sodium niobate (NaNbO3) (space group Pm-3m); PBE; calculated lowest direct bandgap 2.416 eV [expt.: NaNbO3 (Pbcm): smallest direct gap = 4.45 eV (295 K, spectroscopic ellipsometry)]
YLuO3 (space group R-3c); HSE06@PBE; calculated lowest direct bandgap 5.321 eV
Li2TaNbO6 (space group R3), +0.75% biaxial strain parallel to (0001); HSE06@PBE; calculated lowest direct bandgap 6.020 eV
InAl2F9 (space group P4/mmm), external pressure of 1.5 GPa; HSE06; calculated lowest direct bandgap 7.810 eV
germanium dioxide (GeO2) (space group Pccn); PBEsol; calculated lowest direct bandgap 3.226 eV [expt.: GeO2 (rutile, P42/mnm): band gap = 4.68 eV]
barium titanate (BaTiO3) (space group P4mm), using the PbTiO3 cell parameters; vdW-DF; calculated lowest direct bandgap 2.642 eV [expt.: unstrained BaTiO3 (tetragonal, P4mm): smallest direct gap = 3.05 eV (single crystal, 298 K, from k^2 extrapolation, optical absorption edge)]
gamma-triphosphorus pentanitride, -1.2% biaxial strain parallel to (001); PBE0@PBE; calculated lowest direct bandgap 5.483 eV
HfZrGe2O8 (space group I-4); GW (G0W0@PBE); calculated lowest direct bandgap 5.911 eV
Ba2ZrTiO6 (space group Amm2), -1% biaxial strain parallel to (100); RPBE; calculated lowest direct bandgap 3.102 eV
Cd2ZnS2Se (space group P3m1), +0.75% biaxial strain parallel to (0001); LDA; calculated lowest direct bandgap 0.492 eV
Li2MgTa2O7 (space group I4/mmm); PBEsol; calculated lowest direct bandgap 2.645 eV
MgZnSi2O6 (space group R3), using the CdZnSi2O6 cell parameters; PBEsol; calculated lowest direct bandgap 3.853 eV
LiPSe2 (space group Cc); HSE06@PBE; calculated lowest direct bandgap 1.525 eV
bayerite (H3AlO3); HSE06@PBE; calculated lowest direct bandgap 7.463 eV
zirconium diselenide (ZrSe2), sheet; PBEsol; calculated lowest direct bandgap 1.051 eV
Tl3SbS3 (space group R3m), uniaxial [11-20] strain of +0.75%; PBEsol; calculated lowest direct bandgap 1.166 eV
SnPt2S6 (space group P-31m); HSE06@PBE; calculated lowest direct bandgap 1.605 eV
cubic zirconia (space group Fm-3m), external pressure of 6 GPa; GW (G0W0@PBEsol); calculated lowest direct bandgap 5.298 eV [expt.: ZrO2 (monoclinic, P21/c) at ambient pressure: smallest direct gap = 5.3 eV (electron energy loss spectroscopy)]
LaInTe3 (space group P3m1); LDA+SOC; calculated lowest direct bandgap 0.385 eV
MgZn3S4 (space group P-43m), biaxially strained by -1.5% in the (111) plane, cell otherwise fixed; HSE06@PBE; calculated lowest direct bandgap 3.478 eV [expt.: Zn0.75Mg0.25S (alloy, P63mc): band gap = 3.95 eV (film, 300 K, optical transmission)]
zinc selenide (ZnSe), uniaxial [110] strain of +2.4%; HSE06@PBE; calculated lowest direct bandgap 2.254 eV [expt.: unstrained ZnSe (F-43m): band gap = 2.7 eV (bulk)]
palladium disulfide (PdS2), sheet; WC; calculated lowest direct bandgap 1.668 eV
Pb2SiN4 (space group I-42d); HSE06@PBE; calculated lowest direct bandgap 0.585 eV
Pb2TiSnO6 (space group P4mm); rVV10; calculated lowest direct bandgap 2.321 eV